Simulation summary

| crystal | space group | case | theory | remark | result | observed |
|---|---|---|---|---|---|---|
| rock-salt NaBr | Fm-3m | Li substituting for Na, 1 in 16 | HSE06@PBE | - | calculated largest spacing between adjacent energy levels near the Fermi level 5.334 eV; calculated energy of the lowest unoccupied state relative to the highest occupied state 5.334 eV | undoped NaBr (NaCl structure, Fm-3m): band gap 7.5 eV (approximate value) |
| rhombohedral Al1 O3 Sc1 | R32 | P substituting for O (P<sub>O</sub>) (next to 2 Al and 2 Sc), 1 out of 24 | DFT-HSE06 | - | calculated largest spacing between adjacent energy levels near the Fermi level 1.975 eV; calculated energy of the lowest unoccupied state relative to the highest occupied state 1.840 eV; net μ<sub>spin</sub> per cell 1 μB; maximum local spin moment 0.340 μB | - |
| monoclinic ordered Sc<sub>0.625</sub>In<sub>0.375</sub>N | Cm | - | DFT-PBE | - | calculated largest spacing between adjacent energy levels near the Fermi level 1.117 eV; calculated energy of the lowest unoccupied state relative to the highest occupied state 1.117 eV | - |
| hexagonal ordered Ge<sub>1.5</sub>Si<sub>1.5</sub>N<sub>4</sub> | P-6 | neutral N self-interstitial (N<sub>i</sub>), 28-atom simulation cell | DFT (LDA) | - | calculated largest spacing between adjacent energy levels near the Fermi level 1.956 eV; calculated energy of the lowest unoccupied state relative to the highest occupied state 0.617 eV | - |
| Li4GeO4 | Cmcm | V substituting for Ge, 1 in 4 | revTPSS | - | calculated largest spacing between adjacent energy levels near the Fermi level 3.245 eV; calculated energy of the lowest unoccupied state relative to the highest occupied state 0.658 eV | - |
| α-LiFeO2-type LiInO<sub>2</sub> | - | Mn substituting for Li (Mn<sub>Li</sub>), 1 out of 8 | DFT-PBEsol | doubtful: the moment doesn't fit the electron count, so bands are partly filled on this k-mesh | calculated largest spacing between adjacent energy levels near the Fermi level 0.542 eV; calculated energy of the lowest unoccupied state relative to the highest occupied state 0.000 eV | LiInO2 (I41/amd): optical gap 4.0 eV (from a Tauc plot, at an unstated temperature, by diffuse reflectance, on a powder) |
| rhombohedral Ca<sub>3</sub>SiO<sub>5</sub> | R3m | - | AM05 | - | calculated largest spacing between adjacent energy levels near the Fermi level 3.391 eV; calculated energy of the lowest unoccupied state relative to the highest occupied state 3.391 eV | - |
| Se2 Sn1 | - | Br substituting for Se (Br<sub>Se</sub>) in a sheet, Br doping level: 12.5% | DFT-PBE | - | calculated largest spacing between adjacent energy levels near the Fermi level 0.836 eV; calculated energy of the lowest unoccupied state relative to the highest occupied state 0.000 eV | - |
| trigonal ordered WS<sub>1.5</sub>Se<sub>0.5</sub> | P3m1 | Bi substituting for W (Bi<sub>W</sub>) (next to 6 S), 1 out of 8 | DFT-HSE06 | - | calculated largest spacing between adjacent energy levels near the Fermi level 0.313 eV; calculated energy of the lowest unoccupied state relative to the highest occupied state 0.000 eV | - |
| monoclinic N2 O1 Zr2 | P2<sub>1</sub>/m | - | DFT-HSE06 | - | calculated largest spacing between adjacent energy levels near the Fermi level 2.108 eV; calculated energy of the lowest unoccupied state relative to the highest occupied state 2.108 eV | - |
| tetragonal ordered Sn<sub>0.5</sub>Si<sub>0.5</sub>O<sub>2</sub> | P-42<sub>1</sub>m | neutral Si vacancy defect (v<sub>Si</sub>), 24-atom simulation cell | DFT-r2SCAN | - | calculated largest spacing between adjacent energy levels near the Fermi level 2.365 eV; calculated energy of the lowest unoccupied state relative to the highest occupied state 0.000 eV | - |
| rhombohedral Cd4 In4 N1 O15 Sc4 | R3m | - | HSEsol | - | calculated largest spacing between adjacent energy levels near the Fermi level 2.270 eV; calculated energy of the lowest unoccupied state relative to the highest occupied state 2.270 eV; maximum local spin moment 0.629 μB | - |
| rhombohedral Al1 Ga1 O6 Sc2 | R3 | Zr substituting for Sc (Zr<sub>Sc</sub>) (site 2 of 2), 1 out of 8 | PBE0 | doubtful: the moment doesn't fit the electron count, so bands are partly filled on this k-mesh | calculated largest spacing between adjacent energy levels near the Fermi level 5.988 eV; calculated energy of the lowest unoccupied state relative to the highest occupied state 0.000 eV; net μ<sub>spin</sub> per cell 0.750 μB; maximum local spin moment 0.250 μB | - |
| LaAlO3 | Imma | Sn substituting for Al, 1 in 8 | PBE+D3(BJ) | - | calculated largest spacing between adjacent energy levels near the Fermi level 3.797 eV; calculated energy of the lowest unoccupied state relative to the highest occupied state 0.000 eV | undoped LaAlO3 (amorphous): band gap 5.6 eV |
| trigonal La2 Lu1 O6 Y1 | P3m1 | - | DFT-r2SCAN | - | calculated largest spacing between adjacent energy levels near the Fermi level 4.522 eV; calculated energy of the lowest unoccupied state relative to the highest occupied state 4.522 eV | - |
| monoclinic Mg4 S1 Se1 Te2 | Pm | Br substituting for Se (Br<sub>Se</sub>), 1 out of 4 | DFT-PBE | doubtful: the moment doesn't fit the electron count, so bands are partly filled on this k-mesh | calculated largest spacing between adjacent energy levels near the Fermi level 1.264 eV; calculated energy of the lowest unoccupied state relative to the highest occupied state 0.000 eV | - |
| rhombohedral Pb4 S1 Se1 Te2 | R3m | - | DFT (LDA) | - | calculated largest spacing between adjacent energy levels near the Fermi level 0.288 eV; calculated energy of the lowest unoccupied state relative to the highest occupied state 0.288 eV | - |
| trigonal ordered In<sub>0.5</sub>Al<sub>0.5</sub>P | P3m1 | S substituting for P (S<sub>P</sub>) (next to 1 Al and 3 In), 1 out of 18 | DFT-PBEsol | - | calculated largest spacing between adjacent energy levels near the Fermi level 1.211 eV; calculated energy of the lowest unoccupied state relative to the highest occupied state 0.000 eV | In0.5Al0.5P (zincblende random alloy, F-43m): smallest direct gap 2.6 eV (film, low-temperature optical absorption) |
| trigonal Al5 Ga1 N6 | P31m | neutral interstitial O (O<sub>i</sub>), 36-atom simulation cell | DFT (LDA) | - | calculated largest spacing between adjacent energy levels near the Fermi level 3.690 eV; calculated energy of the lowest unoccupied state relative to the highest occupied state 3.690 eV | - |
| CsRbCl2 | P4/mmm | I substituting for Cl (next to 4 Cs and 2 Rb), 1 in 16 | DFT-HSE06 | - | calculated largest spacing between adjacent energy levels near the Fermi level 5.359 eV; calculated energy of the lowest unoccupied state relative to the highest occupied state 5.359 eV | - |
| trigonal Mo4 S1 Se4 Te3 | P3m1 | - | DFT (LDA) | - | calculated largest spacing between adjacent energy levels near the Fermi level 0.271 eV; calculated energy of the lowest unoccupied state relative to the highest occupied state 0.271 eV | - |
| orthorhombic Al4 Ge1 S10 Si1 | Pmn2<sub>1</sub> | neutral S vacancy defect (v<sub>S</sub>) (site 5 of 8), 32-atom simulation cell | DFT-HSE06 | - | calculated largest spacing between adjacent energy levels near the Fermi level 2.392 eV; calculated energy of the lowest unoccupied state relative to the highest occupied state 2.392 eV | - |
| monoclinic Cd2 S3 Se2 Zn3 | Cm | - | DFT-PBE | - | calculated largest spacing between adjacent energy levels near the Fermi level 0.704 eV; calculated energy of the lowest unoccupied state relative to the highest occupied state 0.704 eV | - |
| Cr2S3 | R-3 | neutral Cr vacancy (site 3 of 3), 30-atom cell | SCAN | doubtful: the moment doesn't fit the electron count, so bands are partly filled on this k-mesh | calculated largest spacing between adjacent energy levels near the Fermi level 0.870 eV; calculated energy of the lowest unoccupied state relative to the highest occupied state 0.000 eV | undoped Cr2S3 (R-3): band gap 0.98 eV (powder, UV-Vis absorption) |